Computed values

| Crystal | Symmetry | System | observed | Theory | Remark | Result |
|---|---|---|---|---|---|---|
| MnFeSi$_2$ | Fm-3m, no. 225 | - | - | DFT-LDA | - | density of states within about 0.2 eV of the Fermi level 0.768 states/eV per atom; mean Fermi velocity 3.306 10⁵ m/s |
| CsCl-type FeAl | - | -2% uniaxial strain along [110] | unstrained FeAl (Pm-3m): ordered moment = 0 μB (for Fe) | hybrid DFT (HSE06) | doubtful: the cells may be in different spin or electronic states, so their differences needn't come from the stated change | density of states within about 0.2 eV of the Fermi level 0.167 states/eV per atom; spin polarisation near the Fermi level -9.33 %; largest spin moment on one atom 1.048 μB |
| CsCuAs | C2/m, no. 12 | - | - | vdW-DF3-opt2 | - | density of states within about 0.2 eV of the Fermi level 0.676 states/eV per atom |
| Hf2Co3Ga | R-3m | - | - | BEEF-vdW | - | density of states within about 0.2 eV of the Fermi level 0.800 states/eV per atom |
| Zr$_5$NiZn$_4$ | P4/mmm, no. 123 | +1.6% biaxial strain in the (001) plane, other dimensions held | - | DFT (PBEsol) | doubtful: the average over energy may be far from the value at the Fermi level itself, and can even change the other way | density of states within about 0.2 eV of the Fermi level 0.773 states/eV per atom |
| cubic perovskite SrNbO$_3$ | Pm-3m, no. 221 | +1.6% biaxial strain in the (111) plane, other dimensions held | - | DFT (r2SCAN) | - | density of states within about 0.2 eV of the Fermi level 0.253 states/eV per atom; energy relative to the unstrained cell 8.104 meV/atom; mean in-plane stress, positive in tension 6.291 GPa |
| Nb$_6$C$_3$N | R3, no. 146 | - | - | r²SCAN-L | - | density of states within about 0.2 eV of the Fermi level 0.535 states/eV per atom |
| YLuAu$_2$In$_4$ | Amm2, no. 38 | - | - | DFT (r2SCAN) | - | density of states within about 0.2 eV of the Fermi level 0.374 states/eV per atom |
| eta-AuSn$_4$ | Ccce, no. 68 | +6.75% shear strain between [100] and [010] | - | DFT (r2SCAN) | - | density of states within about 0.2 eV of the Fermi level 0.390 states/eV per atom; shear stress 0.842 GPa |
| HfMn$_2$As$_2$ | I4/mmm, no. 139 | on the lattice of HfMn2P2 | - | DFT (PBEsol) | - | density of states within about 0.2 eV of the Fermi level 0.704 states/eV per atom; shear modulus (Hill average) 84.08 GPa; Young's modulus (Hill average) 232.0 GPa; elastic constant C11 405.8 GPa; elastic constant C12 253.8 GPa; elastic constant C13 280.4 GPa |
| Co2Pt2Ni3 | C2/m | +2.4% uniaxial strain along [010], other dimensions held | - | DFT (r2SCAN) | - | density of states within about 0.2 eV of the Fermi level 0.817 states/eV per atom; spin polarisation near the Fermi level -64.91 %; largest spin moment on one atom 2.110 μB; energy relative to the unstrained cell 5.702 meV/atom; uniaxial stress, positive in tension 6.224 GPa |
| B2 MnPd | Pm-3m | +2.4% biaxial strain in the (001) plane | unstrained MnPd (P4/mmm): ordered moment = 4.4 μB (for Mn, neutron diffraction) | WC | not the ground state | density of states within about 0.2 eV of the Fermi level 0.473 states/eV per atom; mean Fermi velocity 5.750 10⁵ m/s; spin polarisation near the Fermi level -43.21 %; largest spin moment on one atom 3.795 μB; magnetocrystalline anisotropy (positive for an easy axis) 0.045 meV/atom; magnetocrystalline anisotropy per volume (positive for an easy axis) 0.493 MJ/m³ |